Computed values

Calculations on Ag4SbSn in P4/mmm, #123 with AM05 (remark: without LO-TO splitting) yield a maximum zone-center phonon frequency (no LO-TO splitting) of 146 cm⁻¹.
With r²SCAN+D3(BJ), we obtain for MgTl2Se4 in R-3m (remark: without LO-TO splitting) a maximum zone-center phonon frequency (no LO-TO splitting) of 253 cm⁻¹.
With MACE-MPA-0 (machine-learned potential), we obtain for SrPtGa3 in I4mm (at 5 GPa) (remark: without LO-TO splitting) a maximum zone-center phonon frequency (no LO-TO splitting) of 197 cm⁻¹.
With DFT (r2SCAN), we obtain for SiC in Imm2 (remark: without LO-TO splitting) a maximum zone-center phonon frequency (no LO-TO splitting) of 909 cm⁻¹. Measurements on SiC (3-layer polytype, F-43m) find a highest zone-centre phonon of 795 cm⁻¹ (Raman).
With vdW-DF2, we obtain for Ga2SeTe in P-6m2, #187 (+1.2% uniaxial strain parallel to [11-20]) (remark: without LO-TO splitting) a maximum zone-center phonon frequency (no LO-TO splitting) of 254 cm⁻¹.
With DFT (r2SCAN), we obtain for Al4Ga2N3P3 in P3m1, #156 (remark: without LO-TO splitting) a maximum zone-center phonon frequency (no LO-TO splitting) of 748 cm⁻¹.
With MACE-MPA-0 (machine-learned potential), we obtain for Sr3Al2O6 (tristrontium aluminate) in I4/mmm, #139 (remark: without LO-TO splitting) a maximum zone-center phonon frequency (no LO-TO splitting) of 706 cm⁻¹.
Calculations on Ag2InGaSeTe3 in P1 (at 2 GPa) with MACE-MPA-0 (machine-learned potential) (remark: without LO-TO splitting) yield a maximum zone-center phonon frequency (no LO-TO splitting) of 214 cm⁻¹.
Calculations on Ba3N3Ta in Cmcm, #63 with MACE-MPA-0 (machine-learned potential) (remark: without LO-TO splitting) yield a maximum zone-center phonon frequency (no LO-TO splitting) of 693 cm⁻¹.
With DFT-PBEsol, we obtain for F2SeSr2 in I4/mmm, #139 (remark: without LO-TO splitting) a maximum zone-center phonon frequency (no LO-TO splitting) of 318 cm⁻¹.
Calculations on Ir3Ni3Ge2Si in P-62m with MACE-MPA-0 (machine-learned potential) (remark: without LO-TO splitting) yield a maximum zone-center phonon frequency (no LO-TO splitting) of 358 cm⁻¹.
Calculations on GaISe in P2_1/m, #11 with rVV10 (remark: without LO-TO splitting) yield a maximum zone-center phonon frequency (no LO-TO splitting) of 267 cm⁻¹.
With DFT-PBEsol, we obtain for PtTe3 in P4/mmm, #123 (remark: without LO-TO splitting) a maximum zone-center phonon frequency (no LO-TO splitting) of 195 cm⁻¹.
With hybrid DFT (HSE06), we obtain for CuZnZr4 in P4/mmm, #123 (remark: without LO-TO splitting) a maximum zone-center phonon frequency (no LO-TO splitting) of 208 cm⁻¹.
Calculations on orthorhombic diantimony triselenide in Pnma, #62 with r²SCAN+D3(BJ) (remark: without LO-TO splitting) yield a maximum zone-center phonon frequency (no LO-TO splitting) of 232 cm⁻¹. Measurements on it find a highest zone-centre phonon of 213.3 cm⁻¹ (orthorhombic Pbnm, single crystal, Raman spectroscopy).
With DFT-PBEsol, we obtain for C4HfNbTa2 in Pmm2, #25 (remark: without LO-TO splitting) a maximum zone-center phonon frequency (no LO-TO splitting) of 677 cm⁻¹.